First-principles data

β-VAgO3 [Cm] by AMSET (on r2SCAN's bands) (remark: relaxed again to an a axis 11% shorter than its try's) → electron mobility in the photodiode 2.4 cm² V⁻¹ s⁻¹, photodiode hole mobility μh 0.9 cm² V⁻¹ s⁻¹
Ta2Ti3C4 (01-12) [P-3m1] by r2SCAN meta-GGA → WF 3.9 eV
GaCdGd [P-62m] by r2SCAN meta-GGA → cell volume per atom 22 Å3/atom
NaLi2Bi [Fm-3m] by r2SCAN+rVV10 → shear modulus 23 GPa, Young's modulus of elasticity 54 GPa
MoCa2O4 [Pbca] by HSE06 hybrid DFT → E_f -2.6 eV atom⁻¹
PbYb3O [Pm-3m] by r2SCAN meta-GGA → cell volume per atom 22 Å3/atom [experiment: volume 22.94 Å³/atom (diffraction)]
Nb5ZrC4 [C2/m] by isotropic Eliashberg theory in r2SCAN → Tc (iso. Eliashberg, r2SCAN, incl. any SOC correction) 0.8 K
Ag2MgGeO4 [I-4] by r2SCAN meta-GGA → bulk elastic modulus 103 GPa
Fe3Mn [Pm-3m] by r2SCAN meta-GGA → magnetization M 0.7 μB per atom
chalcopyrite AlAgTe2, temperature: 300 by r2SCAN+rVV10 → largest eigenvalue of κ_lat (r2SCAN, phonon BTE, T = 300 K) 1.55 W/m-K, isotopically pure average lattice thermal conductivity at room temperature (r2SCAN, BTE) 1.51 W/m-K, 4-phonon to total scattering rate ratio for heat-carrying modes (phonon BTE, r2SCAN, 300 K) 26.4 %, Λ50 at room temperature (phonon BTE, r2SCAN) 48.6 nm, BTE-calculated LTC along the a axis at room temperature using r2SCAN 1.55 W/m-K, b-axis κl at room temperature obtained by solving the BTE with the r²SCAN functional 1.55 W/m-K
GaCdSbTe [R3m], temperature: 300 by r2SCAN+rVV10 → largest eigenvalue of κ_lat (r2SCAN, phonon BTE, T = 300 K) 7.44 W/m-K, isotopically pure average lattice thermal conductivity at room temperature (r2SCAN, BTE) 7.12 W/m-K, 4-phonon to total scattering rate ratio for heat-carrying modes (phonon BTE, r2SCAN, 300 K) 21.9 %, Λ50 at room temperature (phonon BTE, r2SCAN) 53.1 nm, BTE-calculated LTC along the a axis at room temperature using r2SCAN 7.44 W/m-K, b-axis κl at room temperature obtained by solving the BTE with the r²SCAN functional 7.44 W/m-K
scheelite-type VLuO4 [I41/a] by DD-RSH-CAM with spin-orbit coupling → calculated smallest vertical gap relative to the band gap Eg, both from DD-RSH-CAM 0.00 eV
TiVB4 [P6/mmm] by r2SCAN meta-GGA → E_f -0.9 eV atom⁻¹
LiGeSbSe3 [P3m1] by HSE06 hybrid DFT → calculated bandgap 1.0 eV
AcN (210) [Fm-3m] by r2SCAN meta-GGA → γ_surf 0.8 J/m2
SnLi2TeO6 [Pnn2] by HSEsol → E_f -1.7 eV atom⁻¹